Simulation summary

crystal; space group; system; functional; remark; maximum zone-center phonon frequency (no LO-TO splitting) [1/cm]; experimental value
AcF2I; P-3m1; -2.4% [1-100] uniaxial strain, lateral dimensions fixed; rVV10; without LO-TO splitting; 347; -
RbNa2Sc3S6; Cm; -; PBEsol; without LO-TO splitting; 342; -
K3AuI2; I4/mmm; -; HSE06; without LO-TO splitting; 109; -
TlGa4AlSb6; P3m1; -; PET-OMAD-S (machine-learned potential); without LO-TO splitting; 316; -
CuIn4AlS8; P-42m; on the lattice of CuIn4AlSe8; HSE06; without LO-TO splitting; 416; -
LaZn4Ag2; I4/mmm; -; PET-OMAD-S (machine-learned potential); without LO-TO splitting; 227; -
calcium titanate-type magnesium aluminate; -; -0.5% uniaxial strain parallel to [001]; r2SCAN; without LO-TO splitting; 814; unstrained MgAl2O4 (cubic spinel, Fd-3m): highest zone-centre phonon 768 cm⁻¹ (single crystal, confocal Raman)
Tl4Bi; P-3m1; -; PET-OMat-S (machine-learned potential); without LO-TO splitting; 79; -
LaNiCu2; R3m; -; PBEsol; without LO-TO splitting; 252; -
RuPt3; Cmmm; -; PET-MAD-S 1.6 (machine-learned potential); without LO-TO splitting; 209; -
CaYZn2Ge2; P-3m1; -; HSE06; without LO-TO splitting; 250; -
SnCd3STe3; Pm; lattice fixed to that of SnGe3STe3; r2SCAN; without LO-TO splitting; 231; -
Ta4Au; Fmmm; -3% biaxial strain in the (010) plane, other dimensions held; r2SCAN; without LO-TO splitting; 192; -
BiSbOS2; P4/nmm; +1.5% biaxial strain in the (001) plane; r2SCAN+D3(BJ); without LO-TO splitting; 488; -
KMg4P3; R-3m; -; HSE06; without LO-TO splitting; 407; -
Cu2Ga2Se3Te; C2; +2.4% [100]/[010] shear strain; SevenNet-l3i5 (machine-learned potential); without LO-TO splitting; 226; -